First-principles data

Measurements on bulk NaNbO3 (Pbcm) find a smallest direct gap of 4.45 eV (295 K, spectroscopic ellipsometry). Within PBE0@PBE, the (112̄0) surface plane of rhombohedral NaNbO₃ [R3c] (5.5 Å thick film) is found to have a calculated smallest direct gap of 5.977 eV.